revPBE gives ordered GaP0.2As0.6Sb0.2 in Cm a direction-averaged hole mass m_h (harmonic mean) of 0.091 m_e.
PW91 gives ordered Rb0.5K0.5CaF3 in Fm-3m (remark: doubtful) a direction-averaged hole mass m_h (harmonic mean) of 3.697 m_e.
WC gives ordered Na0.5Li0.5S in P63/mmc (biaxially strained by +1.5% in the (0001) plane) a direction-averaged hole mass m_h (harmonic mean) of 0.756 m_e, a strain energy of 1.932 meV per atom and a mean in-plane stress (negative in compression) of 1.024 GPa.
DFT (LDA) gives ordered Sn0.25Ge0.75Se0.75Te0.25 in Pm (remark: doubtful: the gap is so narrow that the bands may be inverted) a direction-averaged hole mass m_h (harmonic mean) of 0.247 m_e.
DFT-PBEsol predicts that GeTaNbO6 in P42nm has a direction-averaged hole mass m_h (harmonic mean) of 0.996 m_e.
rev-vdW-DF2 predicts that Al2BP3 in P3m1 (fixed Ga2BP3 cell) has a direction-averaged hole mass m_h (harmonic mean) of 0.348 m_e.
DFT (LDA) predicts that W4SeTe7 in P3m1 has a direction-averaged hole mass m_h (harmonic mean) of 1.119 m_e.
DFT-PBE predicts that GaSBr in Pmmn (fixed CrSBr cell) has a direction-averaged hole mass m_h (harmonic mean) of 0.708 m_e.
DFT-PBEsol gives LuScAl2O6 in P4/mmm a direction-averaged hole mass m_h (harmonic mean) of 0.674 m_e.
GFN1-xTB (tight binding) predicts that 2H-tungsten diselenide (biaxially strained by -2% in the (0001) plane) (remark: doubtful) has a direction-averaged hole mass m_h (harmonic mean) of 0.909 m_e. Experiment gives WSe2 (single layer, P63/mmc) a hole mass of 0.54 m_e (monolayer, film, ARPES).
DFT (LDA) gives Ba2ZrSnO6 in P4/mmm (remark: doubtful) a direction-averaged hole mass m_h (harmonic mean) of 1.074 m_e.
DFT-PBEsol predicts that ordered Ta0.5Nb0.5SbO5 in Pm (biaxially strained by +0.75% in the (100) plane) has a direction-averaged hole mass m_h (harmonic mean) of 1.978 m_e, a strain energy of 1.721 meV per atom and a mean in-plane stress (negative in compression) of 2.964 GPa.
GLLB-SC predicts that ordered W0.5Mo0.5S0.75Se1.25 in P3m1 (-3% equibiaxial strain in (0001), other strain components zero) has a direction-averaged hole mass m_h (harmonic mean) of 1.293 m_e.
mBJ gives ordered Sc0.5Ga0.25Al0.25N in Pmm2 a direction-averaged hole mass m_h (harmonic mean) of 0.575 m_e.
DFT-PBE gives InAlO3 in I4/mcm (remark: doubtful) a direction-averaged hole mass m_h (harmonic mean) of 2.358 m_e.
DFT (LDA) gives Pb7Bi4Se13 in C2/m (+0.5% strain applied along the [100] axis) a direction-averaged hole mass m_h (harmonic mean) of 1.376 m_e, a strain energy of 0.096 meV per atom and a σ (uniaxial, tension positive) of 0.226 GPa.